DFT results

compound; symmetry; experiment; theory; bulk modulus [GPa]
tetragonal LaReOsSi₂; #119; -; r²SCAN; 133
CuBe3AlO5; P63mc; -; r²SCAN+U; 208
trigonal Li₃Hf₂ZrIr₃Si₃; #156; -; r²SCAN; 174
orthorhombic CoPd₅; #65; -; r²SCAN; 180
orthorhombic HgZnBeTe₃; #31; -; r²SCAN+rVV10; 51
Ti3Ta2V4C6; C2/m; -; r²SCAN; 241
rhombohedral LiMnTa₂O₆; #146; -; r²SCAN; 161
Ti10Ge5N18; Cm; -; r²SCAN; 202
orthorhombic Sc₄Se₂S; #65; -; r²SCAN; 78
tetragonal ordered Ga₀.₈Al₀.₂N; #82; -; r²SCAN+rVV10; 203
monoclinic KGa₃Cl₈; #13; -; r²SCAN+rVV10; 16
CuAsSe; Pbcn; -; r²SCAN+rVV10; 72
RbReO4; Pbcn; RbReO4 (I41/a): bulk modulus = 19.5 GPa (synchrotron powder XRD in a diamond-anvil cell); r²SCAN; 17
cubic HgS; #214; HgS (cinnabar, P3121): bulk modulus = 19.4 GPa (diamond-anvil powder XRD); r²SCAN+rVV10; 32
monoclinic Na₄LiCu₅O₆F₂; #11; -; r²SCAN; 49
monoclinic CdInO(OH)₂F; #8; -; r²SCAN+rVV10; 80